First-principles data

Calculations on TiZnAl (P6_3/mmc, No. 194) (uniaxial strain ∥ [1-100]: -2%) with PBEsol yield a volume of 14.9 Å³/atom.
Calculations on Ga2Se3S2 (Cm, No. 8) with PET-OMAD-S (machine-learned potential) yield a volume of 22.5 Å³/atom.
Calculations on Sc2Co2Zn (Immm) with PET-OMat-S (machine-learned potential) yield a volume of 15.8 Å³/atom.
With PBEsol, we obtain for KCaTa2O6 (Fm-3m, No. 225) a volume of 12.7 Å³/atom.
Calculations on NbB (I41/amd) (at 10 GPa) with PBEsol yield a volume of 10.8 Å³/atom. Measurements on NbB (Cmcm) at ambient pressure find a volume of 11.39 Å³/atom (diffraction).
With PBEsol, we obtain for AgCu2BiF8 (I-4) a volume of 13.3 Å³/atom.
With rev-vdW-DF2, we obtain for Cr2S3Se (P3m1, No. 156) a volume of 16.8 Å³/atom.
Calculations on InGa6As5Bi2 (Imm2) (+2.25% biaxial strain in the (001) plane) with PET-MAD-S 1.6 (machine-learned potential) yield a volume of 26.7 Å³/atom.
With PET-OMAD-S (machine-learned potential), we obtain for Pb2Cd2SSe3 (P3m1, No. 156) a volume of 31.7 Å³/atom.
Calculations on Fe3Pd5 (P4/mmm) (-1.6% uniaxial strain along [100]) with PET-OMat-S (machine-learned potential) yield a volume of 14.0 Å³/atom.
With r2SCAN, we obtain for BaCaPBr (R-3m) a volume of 34.1 Å³/atom.
Calculations on La2Sc2HfZrPt4 (C222, No. 21) with HSE06 yield a volume of 23.0 Å³/atom.
With PBEsol, we obtain for Co3Pt8 (C2/m, No. 12) a volume of 13.9 Å³/atom.
Calculations on GaAl4N2As3 (I-4m2, No. 119) (under an applied pressure of 12 GPa) with HISS yield a volume of 15.1 Å³/atom.
With HISS+SOC, we obtain for Ti6Ge2Si (P-62m) a volume of 15.7 Å³/atom.
With rVV10, we obtain for C5H10N10S2 (P-1, No. 2) (remark: doubtful: two programs disagree under rVV10) a volume of 11.7 Å³/atom.
Calculations on hexagonal palladium silicide (+1% isotropic strain within the (10-10) plane) with HISS yield a volume of 13.9 Å³/atom. Experimentally, unstrained Pd2Si (P-62m) has a volume of 13.94 Å³/atom (diffraction).
With EAM (force field), we obtain for Co5Pd2Ni5 (C2/m, No. 12) (-1% isotropic strain within the (010) plane) a volume of 11.7 Å³/atom.
Calculations on Mo3Pt5 (Pbam, No. 55) with r2SCAN+D3(BJ) yield a volume of 15.0 Å³/atom.
With rev-vdW-DF2, we obtain for BaSrHfS4 (Cmcm, No. 63) a volume of 26.7 Å³/atom.
With r2SCAN, we obtain for Ba5Sr3Ca2Zn2 (I4mm) (I4mm order with 53% unlike pairs) a volume of 48.3 Å³/atom.
Calculations on Ba3SrCu4O8 (Cm) (+2% biaxial strain in the (010) plane) with optPBE-vdW yield a volume of 16.9 Å³/atom.
Calculations on BaLa2MgS5 (I4/mcm, No. 140) (uniaxial strain ∥ [110]: -1%) with r2SCAN yield a volume of 24.8 Å³/atom.
With PET-OMat-S (machine-learned potential), we obtain for Ir2Co3PtAl2 (Pmmm) (-0.5% biaxial strain in the (001) plane) a volume of 13.0 Å³/atom.